Computed values

Compound  Symmetry  System  Functional  Remark  Result  experiment
hexagonal InGaO3  P63/mmc  -  G0W0 with the Wannier-Mott model (from r2SCAN)  with the binding by the Wannier-Mott model  G0W0-BSE energy of the first direct exciton 3.84 eV  -
S₁₆Se₁₆TiY₁₅  C2  -  r2SCAN meta-GGA  -  mean atomic volume 23.6 Å^3/atom  -
Bi₂CoO₆Tc  C2/c  -  r2SCAN+U  -  maximum local magnetic moment 2.60 Bohr magnetons; μ0M 0.00 T; min(E_non-FM) − EFM -31 meV per magnetic atom  -
HfNTi₃  Pmn2₁  (010)-oriented surface  RPBE  -  RPBE ΔE_ads(*H) -0.908 eV  -
Au₃RhZr₂  P4mm  -  r2SCAN meta-GGA  -  formation energy -0.71 eV/atom  -
Cu₂GeSeTe₂  Cc  -  r2SCAN meta-GGA  -  formation energy -0.15 eV/atom  -
CdCu₂SSe₃Si  Cm  -  an optimally tuned hybrid (PBE-based)  -  tuned short-range exact-exchange mixing parameter 27.3 %; spread of the Wannier function used for tuning 0.71 Å²  -
Ba₂O₅U  C2/c  -  r2SCAN meta-GGA  -  total magnetic moment per atom 0.00 μB per atom  -
ordered NaBr₀.₅Cl₀.₅  R3̄m  -  EOM-CCSD  -  mean F-center absorption energy (EOM-CCSD) 3.06 eV; EOM-CCSD energy of the lowest component of the F-centre absorption band 2.84 eV; F-center band splitting (EOM-CCSD) 0.32 eV  -
InIrZn  Pmmm  (110)-oriented surface  r2SCAN meta-GGA  -  vacuum work function 4.08 eV  -
Zr2Te3  R-3  (0001) surface  r2SCAN+rVV10  -  vacuum work function 3.51 eV  -
Cu2WO4  P-1  -  the study of doping limits (r2SCAN, against HSE06's band edges)  -  n-type doping limit below the conduction band minimum 1.07 eV; p-type pinning level E_pin − E_VBM 0.05 eV  -
UNiOs2  Fm-3m  -  r2SCAN meta-GGA  -  maximum local magnetic moment 1.01 Bohr magnetons; μ0M 0.00 T; magnitude of the spin polarisation P at the Fermi energy 0.00 %  -
RuSbTa  F4̄3m  -  r2SCAN+rVV10  -  ΔE for the lowest-energy site swap of two unlike atoms 3.05 eV  -
GaTe  R3̄m  -  HSE06 hybrid DFT  -  computed min. direct gap 1.25 eV  GaTe (P63/mmc): smallest direct gap = 1.45 eV (film, optical transmission)
Ta9O21(PO4)  I-4  -  r2SCAN+rVV10  -  total magnetic moment per atom 0.00 μB per atom  -